At the r2SCAN level, NaAlTe2 in I-42d shows an average volume per atom of 34 A^3/atom.

At the r2SCAN+rVV10 level, Ba2Cu2ThSe5 in C2/m shows an average volume per atom of 26 A^3/atom.

At the r2SCAN+rVV10 level, LiYTe2 in P-3m1 shows an average volume per atom of 28 A^3/atom.

At the r2SCAN+U+rVV10 level, BiMnF8 in C2 shows an average volume per atom of 13 A^3/atom.

According to PBE, NaGdS2 in R-3m has an average volume per atom of 24 A^3/atom. In the lab, NaGdS2 (R-3m) shows a volume of 23.27 Å³/atom (diffraction).

At the r2SCAN level, ScTiNi2Sn2 in R3m shows an average volume per atom of 18 A^3/atom.

At the r2SCAN+D4 level, BiHgO2Br in Pbcn shows an average volume per atom of 20 A^3/atom.

At the PBE level, Sc2IrPt3Ga2 in Pn-3m shows an average volume per atom of 16 A^3/atom.

At the r2SCAN level, ScPtZn2 in Fm-3m shows an average volume per atom of 15 A^3/atom.

At the PBE level, actinium oxide iodide (AcOI) in P4/nmm shows an average volume per atom of 32 A^3/atom.

At the r2SCAN+U level, BeAl2VO6 in Pna2_1 shows an average volume per atom of 9 A^3/atom.

At the r2SCAN+U+rVV10 level, NiMn12Cl26 in P-3 shows an average volume per atom of 22 A^3/atom.

According to r2SCAN, Cs2HgSn in P-62m has an average volume per atom of 51 A^3/atom.

At the r2SCAN level, KMnH3 in Cmcm shows an average volume per atom of 17 A^3/atom.

At the r2SCAN level, BaRhSbF in P4/nmm shows an average volume per atom of 23 A^3/atom.

At the r2SCAN level, KCuZnTe2 in I-4m2 shows an average volume per atom of 27 A^3/atom.